Computed values

CoNi₃Al₂ (P4mm), substitutional Ga impurity at the Al site (next to 4 Co and 4 Ni), sublattice concentration 1/8; PBEsol (remark: doubtful); net magnetic moment of the simulation cell (spin only) 2.791 μB
Sr2ZrAlO6 (Fm-3m), neutral O vacancy, 30-atom cell, from the pure elements; MACE-MPA-0 (machine-learned potential); formation enthalpy -0.02 eV
FrNa2SbS4 (I-42m); PET-MAD-S 1.6 (machine-learned potential); volume per atom 31.1 Å^3/atom
SnGe2C2Si7 (Cm); r2SCAN; calculated electronic band gap 0.00 eV
Cu₂CdGeSeTe₃ (Cm), (010) surface plane, slab thickness = 4.3 Å; HSE06; conduction band minimum below the vacuum level 3.84 eV
CaLaNiCu (Amm2), (110) surface, 5.7 Å film; HSE06 (remark: doubtful: it includes the strain energy of another functional's geometry); surface energy σ 0.61 J/m²
SnGe₄S₂Te₃ (Cm); HSE12; calculated largest spacing between adjacent energy levels near the Fermi level 0.717 eV; calculated electronic gap between occupied and empty levels 0.717 eV
NiPtBi₂O₈ (P2/m); r2SCAN; a-axis lattice constant 4.669 Å; b 6.615 Å; lattice parameter c 4.693 Å
Au2In (I4/mmm), Pd substituting for Au, 1 in 18; optPBE-vdW; substitution energy E_sub -0.38 eV
4H-zinc(II) sulfide (P6₃mc); BLYP; effective mass of electrons 0.18 m0 [observed: ZnS (hexagonal (C6v)): electron mass = 0.28 m_e (single crystal)]
SrCa₂Te₃ (Immm), (010) surface plane, slab thickness = 16.1 Å; r2SCAN; conduction band minimum below the vacuum level 2.64 eV
Au₃Ag₂In₂ (P1̄), (001) surface plane, slab thickness = 19.8 Å; WC; calculated electronic band gap 0.00 eV
filled skutterudite YFe₄P₁₂, substitutional Se impurity at the P site, doped with 8.33% selenium; r2SCAN+rVV10 (remark: doubtful: the average over energy may be far from the value at the Fermi level itself, and can even change the other way); density of states within about 0.4 eV of the Fermi energy 0.082 states/eV per atom
Li₂CdSiO₄ (Pmn2₁), substitutional Bi impurity at the Si site, sublattice concentration 1/4; mBJ; net magnetic moment of the simulation cell (spin only) 1 μB; largest atomic spin magnetic moment 0.295 μB
RhAg₂F₈ (C2/m), (100) surface plane, slab thickness = 4.8 Å; AM05; calculated electronic band gap 0.00 eV
SiSn (Pm), Bi substituting for Sn (site 3 of 6), 1 in 12; r2SCAN (remark: doubtful); substitution energy E_sub 0.73 eV
LaPtSn (P31m), neutral La vacancy, 27-atom cell; r2SCAN; density of states within about 0.4 eV of the Fermi energy 0.376 states/eV per atom
TiTa₂Mo₆ (P3̄1m); r2SCAN; E_form -0.12 eV/atom
BaPdO₃ (C2/m), (010) surface plane, slab thickness = 8.4 Å; HISS; IP 6.89 eV
L10 NbIr, substitutional Li impurity at the Ir site, sublattice concentration 1/16; optB88-vdW; density of states within about 0.4 eV of the Fermi energy 0.789 states/eV per atom
PtAg₅ (P6̄2m), (101̄0) surface plane, slab thickness = 4.3 Å; r2SCAN; avg. NN distance rNN 2.767 Å; film thickness t from the outermost nuclear positions 2.751 Å; shortest nearest-neighbor distance 2.732 Å
rocksalt strontium telluride (Fm3̄m); HSE06@PBE; calculated electronic band gap 2.39 eV [observed: smallest direct gap = 3.6 eV (optical spectroscopy)]
Zr₃Ti₂N₅ (Immm), (010) surface plane, slab thickness = 8.9 Å; r2SCAN; density of states within about 0.2 eV of the Fermi energy 0.478 states/eV per atom
MoIrAl (Imma); GAM (remark: without LO-TO splitting); highest-frequency Γ mode without LO–TO splitting 410 1/cm
Ga₈P₃As₅ (Cm), neutral As vacancy (site 5 of 5), supercell of 32 atoms; HSE06; calculated largest spacing between adjacent energy levels near the Fermi level 0.327 eV; calculated electronic gap between occupied and empty levels 0.000 eV
Cs₂NaNbOF₅ (I4mm), neutral Na self-interstitial, 30-atom supercell, referenced to the pure elements; PET-MAD-S 1.6 (machine-learned potential); formation enthalpy 1.65 eV
Hf₂ZrTiN₄ (P3m1), (112̄0) surface plane, slab thickness = 7.7 Å; rev-vdW-DF2; density of states within about 0.2 eV of the Fermi energy 0.522 states/eV per atom
Na₃AuO₂ (P4₂/mnm), substitutional Mg impurity at the Au site, sublattice concentration 1/8; r2SCAN+rVV10; net magnetic moment of the simulation cell (spin only) 1 μB; largest atomic spin magnetic moment 0.032 μB
InGaSe2 (P-6m2), Br substituting for Se (site 2 of 4), 1 in 24; optB88-vdW; calculated electronic gap between occupied and empty levels 0.000 eV
Ag5Al4 (I4/mmm), neutral C interstitial, 27-atom cell, Al-rich; r2SCAN+D3(BJ); formation enthalpy 1.89 eV
Ca8As5P (I-4), neutral As interstitial, 28-atom cell; WC; density of states within about 0.4 eV of the Fermi energy 0.273 states/eV per atom
Pt₃GeBi₅, (101̄0) slab, film thickness ~11 Å, plane indexed on the ordered lattice; r2SCAN; E_vac − EF 4.27 eV